compound  space group  system  method  remark  result  measured
C2 Hf1 Si1  P3m1  on the lattice of GeSiC2  r²SCAN  -  density of states within about 0.4 eV of the Fermi level 0.341 states/eV per atom  -
Co1 O7 Rb1 Ta2  Pmma  -  PBE+U  -  magnetic moment 0.18 μB per atom  -
alpha-lanthanum  -  started as P63/mmc  rSCAN  -  density of states within about 0.2 eV of the Fermi level 1.351 states/eV per atom  -
B1 Re3  Cmcm  -  BLYP  -  calculated band gap 0.00 eV  band gap 0 eV (a metal, no gap)
Al1 Se4 Ta1  P-6m2  -  MACE-MPA-0 (machine-learned potential)  doubtful: it includes the strain energy of another functional's geometry  formation energy -0.56 eV per atom  -
K2 Ni1 O2  I4/mmm  -  GGA-PBEsol  -  magnetic moment 0.40 μB per atom  -
Sc5InN6  C2/m  -  PET-OMAD-S (machine-learned potential)  -  volume 11.4 Å³ per atom  -
Al1 Au1 O2  P4/mmm  -  PBE+D3(BJ)  -  formation energy -1.10 eV per atom  -
lithium metagermanate  Cmc21  -0.5% biaxial strain in the (010) plane  GGA-PBE  -  longest distance from O to its first shell of neighbours 1.961 Å; strain normal to the (010) plane 0.357 %  -
Co1 Cu1  Pm-3m  -  PET-OMat-S (machine-learned potential)  without LO-TO splitting  highest zone-center phonon 266 cm⁻¹  -
ferroelectric orthorhombic hafnium oxide  -  +1.5% biaxial strain in the (001) plane, other dimensions held  r²SCAN  -  calculated band gap 4.83 eV  unstrained HfO2 (phase not stated): band gap 5.65 eV (300 K)
Sr2NbSnO6  I4/m  -  RPBE  -  volume 14.7 Å³ per atom  -